When SnGeSi₂O₈ (No. 1) is calculated with HSE06@PBE, the calculated energy gap is 5.28 eV.
We ran PBEsol+U on CsCl-type ScAg (remark: without LO-TO splitting) and found that its highest optical phonon frequency at Γ is 167 cm-1.
We ran DFT (PBEsol) on hexagonal close-packed nickel and found that its magnetic moment per atom is 0.62 μB/atom. As measured, Ni (Fm-3m) has a saturation moment per atom of 0.6 μB (bulk).
When MnZnSb₂O₇ (No. 5) (uniaxial [010] strain of +1.6%, laterally clamped) is calculated with DFT (PBE), the magnetic moment per atom is 0.45 μB/atom.
When palladium (under an applied pressure of 1.5 GPa) is calculated with MEAM (force field), the mean atomic volume is 14.6 Å³ per atom. In experiments on Pd (Fm-3m) at ambient pressure, the volume is 14.75 Å³/atom (diffraction).
We ran DFT (PBE) on Cd2MgZnS2Se2 (Fmm2) (-2.4% uniaxial strain along [010], other dimensions held) and found that its calculated energy gap is 1.38 eV.
We ran MACE-MPA-0 (machine-learned potential) on V2RhCoGe2 (Pmn21) and found that its mean atomic volume is 13.7 Å³ per atom.
When La₂RuAlO₆ (No. 123) is calculated with WC, the mean density of states in a window of roughly ±0.2 eV centred on EF is 0.312 states/eV per atom, the spin polarization near the Fermi level is -21.80 % and the largest local magnetic moment (spin contribution) is 0.363 μB.
We ran DFT (PBE) on In₃B₅N₈ (No. 5) (remark: doubtful) and found that its reciprocal of the direction-averaged inverse hole effective mass is 4.015 m₀.
When Hf₂Zr₂Si₃Ge (No. 6) is calculated with DFT (PBEsol), the formation energy from the elements is -0.92 eV/atom.
We ran DFT (PBEsol) on In5P4Sb (R3m) (-2% biaxial strain in the (11-20) plane) and found that its strain energy Es is 7.198 meV atom⁻¹ and its avg. in-plane stress (+ = tension) is -2.226 GPa.
We ran WC on Sc4AlN5 (R-3m) (remark: doubtful: the gap is so narrow that the bands may be crossed or inverted) and found that its calculated direct gap Eg,dir is 1.224 eV.
We ran MACE-MPA-0 (machine-learned potential) on CuPt-ordered Ga₂PAs (No. 160) (constrained to the Al₂PAs lattice) (remark: without LO-TO splitting) and found that its highest optical phonon frequency at Γ is 340 cm-1.
We ran hybrid DFT (HSE06) on La₂MnAlO₆ (No. 123) (under an applied pressure of 4 GPa) and found that its magnetic moment per atom is 0.40 μB/atom.
We ran PW91 on yttrium monoaluminate (No. 167) (+1% biaxial strain parallel to (0001)) and found that its strain energy Es is 2.927 meV atom⁻¹ and its avg. in-plane stress (+ = tension) is 4.619 GPa.
We ran DFT (PBE) on Pt₅NiGe₃Si (No. 38) and found that its mean density of states in a window of roughly ±0.2 eV centred on EF is 0.404 states/eV per atom.
We ran DFT (PBE) on Cu₂InAlO₄ (No. 164) and found that its unit-cell parameter a is 3.108 Å, its c-axis length is 11.70 Å, its crystallographic density Dx is 5.648 g/cm³ and its average nearest-neighbor distance is 1.928 Å.
When B4 magnesium monoxide is calculated with HSE06@PBE, the calculated direct gap Eg,dir is 4.990 eV. In the lab, MgO (magnesia, Fm-3m) shows a band gap of 7.8 eV.
When Ba2Ni2OS2F2 (I4/mmm) is calculated with PET-OMat-S (machine-learned potential), the C44 is 37.42 GPa.
When Hg₂Sn₂S₃Te (No. 47) is calculated with DFT (PBE), the mean density of states in a window of roughly ±0.2 eV centred on EF is 0.297 states/eV per atom.
We ran DFT (PBEsol) on Ni₂AgCuIn₂ (No. 38) and found that its mean density of states in a window of roughly ±0.2 eV centred on EF is 0.466 states/eV per atom.
When Pt₂Pd₂GeSi₃ (No. 6) is calculated with DFT (PBE), the mean density of states in a window of roughly ±0.2 eV centred on EF is 0.256 states/eV per atom.
When BST 50/50 (No. 25) (uniaxial strain ∥ [100]: +2.25%) is calculated with vdW-DF-cx (remark: doubtful), the reciprocal of the direction-averaged inverse hole effective mass is 1.148 m₀.
When Hf2Zr2C3N (R-3m) (-1% biaxial strain in the (0001) plane) is calculated with vdW-DF-C09, the calculated energy gap is 0.00 eV.
We ran MACE-MPA-0 (machine-learned potential) on Zn₂InGaAl₂O₈ (No. 6) and found that its compression modulus is 169 GPa.
When La2TiMoN4 (P-6m2) is calculated with DFT (PBE), the formation energy from the elements is -0.97 eV/atom.
When CsInCl₄ (No. 137) (-2.25% biaxial strain parallel to (001)) is calculated with DFT (PBEsol), the mean atomic volume is 36.3 Å³ per atom.
We ran vdW-DF-cx on aluminium trichloride (No. 221) and found that its E − E(R3̄c) is 258.7 meV atom⁻¹.
We ran MACE-MPA-0 (machine-learned potential) on MgCdZn₂O₄ (No. 156) (P3m1 ordering, 30% unlike pairs) and found that its compression modulus is 107 GPa.
We ran HSE06@PBE on NaInBr₄ (No. 156) (uniaxial [112̄0] strain of -1.5%, laterally clamped) and found that its calculated direct gap Eg,dir is 0.889 eV.
We ran DFT (PBE) on YCd₄SbO₄ (No. 123) (under an applied pressure of 2.5 GPa) (remark: without LO-TO splitting) and found that its highest optical phonon frequency at Γ is 454 cm-1.
We ran DFT (r2SCAN) on KSnO₃ (No. 99) (sheared by +1.8% between the [100] and [001] axes) and found that its mean density of states in a window of roughly ±0.2 eV centred on EF is 0.990 states/eV per atom, its strain energy Es is 0.419 meV atom⁻¹ and its shear component of the stress tensor is 0.456 GPa.